How well do first-principles methods describe (N2H5)(BF4) (C2/c)?

Volume. In the lab it is 8.66 Å³/atom (200 K, diffraction). Calculations give 8.02 Å³/atom with r2SCAN+rVV10.